Simulation summary

r2SCAN meta-GGA run on stannite CdCu2GeSe4 (space group I-42m), (001)-plane biaxial strain: -3.6% finished: lattice constant a = 5.566 Å, lattice constant c = 11.61 Å, density = 5.798 g/cm³, mean distance to the nearest neighbour = 2.420 Å, shortest distance from Se to its first shell of neighbours = 2.390 Å, longest distance from Se to its first shell of neighbours = 2.621 Å; vs lab value: unstrained CdCu2GeSe4 (I-42m): a = 5.75 Å; unstrained CdCu2GeSe4 (α, stannite type, I-42m): density = 5.45 g/cm³
HSE06 hybrid DFT run on Al3InP2Sb2 (space group R3m), (0001)-plane biaxial strain: +1.5% finished: lattice constant a = 4.256 Å, lattice constant c = 40.71 Å, density = 3.911 g/cm³, mean distance to the nearest neighbour = 2.494 Å, shortest distance from Al to its first shell of neighbours = 2.359 Å, longest distance from Al to its first shell of neighbours = 2.658 Å
r2SCAN meta-GGA run on ZnOsCs2C6N6 (space group Fm-3m) finished: lattice constant a = 10.62 Å, density = 3.752 g/cm³, mean distance to the nearest neighbour = 1.612 Å
r2SCAN meta-GGA run on PbPdF6 (space group R-3m) finished: lattice constant a = 7.287 Å, lattice constant c = 6.985 Å, density = 6.632 g/cm³, mean distance to the nearest neighbour = 2.014 Å
r2SCAN meta-GGA run on Zn3Mg2Se4Te (space group Imm2), at a pressure of 2 GPa finished: lattice constant a = 4.091 Å, lattice constant b = 4.112 Å, lattice constant c = 29.11 Å, density = 4.666 g/cm³, mean distance to the nearest neighbour = 2.491 Å, shortest distance from Zn to its first shell of neighbours = 2.450 Å
r2SCAN meta-GGA run on PbSn3Rh2 (space group Fmm2), at a pressure of 6 GPa finished: lattice constant a = 5.680 Å, lattice constant b = 9.134 Å, lattice constant c = 8.972 Å, density = 10.97 g/cm³, mean distance to the nearest neighbour = 2.768 Å, shortest distance from Sn to its first shell of neighbours = 2.752 Å
r²SCAN+D3(BJ) run on HfSeTe (space group P3m1), at a pressure of 3 GPa finished: lattice constant a = 3.776 Å, lattice constant c = 18.75 Å, density = 8.288 g/cm³, mean distance to the nearest neighbour = 2.738 Å, shortest distance from Hf to its first shell of neighbours = 2.642 Å, longest distance from Hf to its first shell of neighbours = 2.854 Å
r2SCAN meta-GGA run on WZnCdMgO6 (space group R3) finished: lattice constant a = 5.270 Å, lattice constant c = 13.98 Å, density = 7.141 g/cm³, mean distance to the nearest neighbour = 1.957 Å
r2SCAN meta-GGA run on SrCaPtAu (space group C2) finished: lattice constant a = 4.117 Å, lattice constant b = 11.11 Å, lattice constant c = 4.522 Å, density = 8.342 g/cm³, mean distance to the nearest neighbour = 2.967 Å, mean distance from Au to its 9 nearest neighbours = 3.081 Å
HSE06 hybrid DFT run on AuLaS2 (space group Pnnm) finished: lattice constant a = 6.322 Å, lattice constant b = 7.326 Å, lattice constant c = 4.445 Å, density = 6.453 g/cm³, mean distance to the nearest neighbour = 2.464 Å
r2SCAN meta-GGA run on MoTa4 (space group R-3m) finished: lattice constant a = 4.620 Å, lattice constant c = 14.18 Å, density = 15.57 g/cm³, mean distance to the nearest neighbour = 2.776 Å
r2SCAN meta-GGA run on GaAlAsSb (space group Pmc21) finished: lattice constant a = 4.176 Å, lattice constant b = 7.215 Å, lattice constant c = 6.873 Å, density = 4.705 g/cm³, mean distance to the nearest neighbour = 2.516 Å
HSE06+D3 run on ZnAsS3 (space group C2/m), (001)-plane biaxial strain: +0.5% finished: lattice constant a = 6.103 Å, lattice constant b = 10.58 Å, lattice constant c = 6.904 Å, density = 3.697 g/cm³, mean distance to the nearest neighbour = 2.234 Å, shortest distance from Zn to its first shell of neighbours = 2.566 Å
r2SCAN meta-GGA run on Ag2BeGeSe4 (space group I-4) finished: lattice constant a = 5.936 Å, lattice constant c = 10.45 Å, density = 5.533 g/cm³, mean distance to the nearest neighbour = 2.362 Å
r2SCAN meta-GGA run on SnGe (space group Cm) finished: lattice constant a = 7.521 Å, lattice constant b = 12.95 Å, lattice constant c = 4.332 Å, density = 5.527 g/cm³, mean distance to the nearest neighbour = 2.562 Å, mean distance from Ge to its 4 nearest neighbours = 2.594 Å
r2SCAN meta-GGA run on TaZrCrRu (space group P4mm) finished: lattice constant a = 3.164 Å, lattice constant c = 6.464 Å, density = 10.92 g/cm³, mean distance to the nearest neighbour = 2.729 Å
r2SCAN meta-GGA run on Mg7Sb (space group P-6m2) finished: lattice constant a = 6.310 Å, lattice constant c = 5.238 Å, density = 2.683 g/cm³, mean distance to the nearest neighbour = 3.133 Å
r2SCAN meta-GGA run on Mo2Ti3 (space group R-3m) finished: lattice constant a = 4.494 Å, lattice constant c = 13.90 Å, density = 6.878 g/cm³, mean distance to the nearest neighbour = 2.641 Å, shortest distance from Ti to its first shell of neighbours = 2.672 Å, longest distance from Ti to its first shell of neighbours = 3.209 Å
r2SCAN meta-GGA run on SnGe3 (space group R3m) finished: lattice constant a = 4.179 Å, lattice constant c = 20.50 Å, density = 5.408 g/cm³, mean distance to the nearest neighbour = 2.510 Å, shortest distance from Sn to its first shell of neighbours = 2.596 Å, longest distance from Sn to its first shell of neighbours = 2.653 Å
DFT (PBEsol) run on Zr4SnC2Sb (space group P-6m2) finished: lattice constant a = 3.372 Å, lattice constant c = 14.25 Å, density = 7.448 g/cm³, mean distance to the nearest neighbour = 2.486 Å
r2SCAN meta-GGA run on BiCa (space group P6_3/mmc), (0001)-plane biaxial strain: -1.6% finished: lattice constant a = 4.817 Å, lattice constant c = 6.736 Å, density = 6.110 g/cm³, mean distance to the nearest neighbour = 3.251 Å, shortest distance from Ca to its first shell of neighbours = 3.251 Å, longest distance from Ca to its first shell of neighbours = 3.251 Å
r2SCAN meta-GGA run on HfV2O7 (space group Pa-3) finished: lattice constant a = 8.873 Å, density = 3.731 g/cm³, mean distance to the nearest neighbour = 1.730 Å; vs lab value: a = 8.753 Å (diffraction)
r2SCAN meta-GGA run on Al4PAs3 (space group R3m), at 6 GPa finished: lattice constant a = 3.891 Å, lattice constant c = 38.13 Å, density = 3.623 g/cm³, mean distance to the nearest neighbour = 2.371 Å, shortest distance from P to its first shell of neighbours = 2.325 Å, longest distance from P to its first shell of neighbours = 2.358 Å
r2SCAN meta-GGA run on CuAuBa2 (space group R3m) finished: lattice constant a = 4.616 Å, lattice constant c = 24.92 Å, density = 5.797 g/cm³, mean distance to the nearest neighbour = 3.016 Å, shortest distance from Au to its first shell of neighbours = 2.665 Å, longest distance from Au to its first shell of neighbours = 2.665 Å